At the r2SCAN level, a (10-10) slab of Ta2Co9Si (P-3m1, trigonal) shows a work function of 4.6 eV.
According to r2SCAN+U, Ti2NbO5 (Pc) has a density of 5.09 g/cm³ and an energy above competing phases of 30 meV/atom.
At the AFQMC on cohesion (against r2SCAN) level, beryllium phosphide (P6_3/mmc, hexagonal) shows a correction by AFQMC to the cohesive energy of -0.17 eV per atom.
According to r2SCAN, LiCa6NiGe2O12 (R32, rhombohedral) has a calculated least direct gap of 0.77 eV.
According to r2SCAN, Ru3O4 (Pmn2_1, orthorhombic) has a formation energy of -0.9 eV/atom.
According to r2SCAN+U, triclinic nickel metavanadate (remark: the magnetic order is undecided) has a net magnetic moment of 0.2 μB/atom.
According to r2SCANh, LiLuZnWO6 (P2_1, monoclinic) has a volume of 11 Å³/atom.
At the r2SCAN level, D019 WCo3 shows a formation energy of 0.1 eV/atom.
According to r2SCAN+rVV10, ZnSbCl7 (Fddd) has a formation energy of -1.1 eV/atom.
According to r2SCAN, Er2LuC2 (I4_1/amd, tetragonal) (remark: 4f levels left out) has a calculated band gap of 0.0 eV.
According to r2SCANh, KGaTe2 (I-42d, tetragonal) has a calculated band gap of 2.3 eV.
At the r2SCAN level, Ag2CrSi (P4mm, tetragonal) (nonmagnetic calculation) shows a density of 8.49 g/cm³, a cohesive energy of 3.49 eV/atom and a states at Fermi level of 0.299 per eV per atom.
According to r2SCAN+rVV10, magnesium tellurite (P-31c, trigonal) has a net magnetic moment of 0.0 μB/atom.
As measured, ThIr3B2 (P6/mmm) has a volume of 13.84 Å³/atom (diffraction). According to r2SCAN, ThIr3B2 (P6/mmm) has a volume of 14 Å³/atom.
At the PBEsol against the same mixture relaxed again level, ordered Cs0.5Rb0.5Au (R-3m, rhombohedral) (compare: mixture) shows an energy in PBEsol above the mixture of its competing phases of 99 meV per atom.
According to optB86b-vdW, AuSe2 (P2/c, monoclinic) has a net magnetic moment of 0.0 μB/atom.